Measurements on ZnSiP2 (I-42d) find a highest zone-centre phonon of 494 cm⁻¹ (optical phonon spectroscopy). PBEsol gives chalcopyrite ZnSiP₂ (space group No. 122) (remark: without LO-TO splitting) a highest-frequency Γ mode without LO–TO splitting of 483 1/cm.

PBEsol+D3 gives LiZnN (lithium zinc nitride) (space group No. 216) (uniaxial [111] strain of +1%) (remark: without LO-TO splitting) a highest-frequency Γ mode without LO–TO splitting of 505 1/cm.

rVV10 gives BiBr₃ (bismuth bromide) (space group No. 12) ((001) plane strained biaxially by +1%) (remark: without LO-TO splitting) a highest-frequency Γ mode without LO–TO splitting of 156 1/cm.

r2SCAN predicts that NbVIr₂O₈ (niobium vanadium iridium oxide) (space group No. 71) (remark: without LO-TO splitting) has a highest-frequency Γ mode without LO–TO splitting of 796 1/cm.

r2SCAN predicts that CsRbCaFI3 (space group Imm2) (remark: without LO-TO splitting) has a highest-frequency Γ mode without LO–TO splitting of 344 1/cm.

PBEsol predicts that Cd₄Bi₂O (cadmium bismuth oxide) (space group No. 139) (remark: without LO-TO splitting) has a highest-frequency Γ mode without LO–TO splitting of 258 1/cm.

PET-OMat-S (machine-learned potential) predicts that SrPt3Cu2 (space group P6/mmm) (remark: without LO-TO splitting) has a highest-frequency Γ mode without LO–TO splitting of 248 1/cm.

r2SCAN gives AgAlSnS₄ (silver aluminum tin sulfide) (space group No. 82) (remark: without LO-TO splitting) a highest-frequency Γ mode without LO–TO splitting of 447 1/cm.

HSEsol predicts that SrCa2Ga4 (space group Immm) (+3.6% biaxial strain in the (001) plane) (remark: doubtful: differences from other cells or methods may come from unequal k-meshes, smearings or other settings; without LO-TO splitting) has a highest-frequency Γ mode without LO–TO splitting of 201 1/cm.

HSE06 gives LaRu₂GeP (space group No. 107) ((001) plane strained biaxially by -1%) (remark: without LO-TO splitting) a highest-frequency Γ mode without LO–TO splitting of 377 1/cm.

r2SCAN predicts that ordered Cd₀.₅Zn₀.₅Te (space group No. 160) (remark: without LO-TO splitting) has a highest-frequency Γ mode without LO–TO splitting of 185 1/cm.

HSEsol gives SrLaO₄ (strontium lanthanum oxide) (space group No. 8) ((100) plane strained biaxially by +2.25%) (remark: without LO-TO splitting) a highest-frequency Γ mode without LO–TO splitting of 1203 1/cm.

r2SCAN gives ordered In₀.₅Al₀.₅MoO₄ (space group No. 164) (ε_biax = +1% in the (0001) plane, all other strains zero) (remark: without LO-TO splitting) a highest-frequency Γ mode without LO–TO splitting of 992 1/cm.

HSE06 predicts that YCo₃B₂ (yttrium cobalt boride) (space group No. 191) (at 5 GPa) (remark: without LO-TO splitting) has a highest-frequency Γ mode without LO–TO splitting of 614 1/cm.

HSE06 predicts that ordered CuAl₀.₇₅Ga₀.₂₅Ge (space group No. 107) (remark: without LO-TO splitting) has a highest-frequency Γ mode without LO–TO splitting of 316 1/cm.

As measured, CdS (F-43m) has a highest zone-centre phonon of 246 cm⁻¹ (film, 4.1 nm, 100 K, in situ resonant Raman). PBEsol gives wurtzite CdS (space group No. 186) (+0.75% [0001]/[11̄00] shear strain) (remark: without LO-TO splitting) a highest-frequency Γ mode without LO–TO splitting of 296 1/cm.

PBEsol predicts that the Sc-Cu compound ScCu₅ (space group No. 216) (remark: without LO-TO splitting) has a highest-frequency Γ mode without LO–TO splitting of 362 1/cm.

HISS gives the Pt-Co-Al compound Pt₂CoAl₃ (space group No. 123) (uniaxial [110] strain of -1.5%) (remark: without LO-TO splitting) a highest-frequency Γ mode without LO–TO splitting of 409 1/cm.

PBEsol predicts that the La-Co-Ga compound LaCoGa₅ (space group No. 123) (remark: without LO-TO splitting) has a highest-frequency Γ mode without LO–TO splitting of 231 1/cm.

rVV10 gives PS (space group No. 15) (at 3 GPa) (remark: without LO-TO splitting) a highest-frequency Γ mode without LO–TO splitting of 443 1/cm.

HSE06 gives HfNbTiN₃ (hafnium niobium titanium nitride) (space group No. 149) (remark: without LO-TO splitting) a highest-frequency Γ mode without LO–TO splitting of 599 1/cm.

r2SCAN gives CdHgZn2S4 (space group P3m1) (remark: without LO-TO splitting) a highest-frequency Γ mode without LO–TO splitting of 338 1/cm.

r2SCAN gives Zn₃V₂O₈ (zinc vanadium oxide) (space group No. 2) (remark: without LO-TO splitting) a highest-frequency Γ mode without LO–TO splitting of 908 1/cm.

PBEsol predicts that Bi₃SbO₂Se₄ (space group No. 8) (remark: without LO-TO splitting) has a highest-frequency Γ mode without LO–TO splitting of 491 1/cm.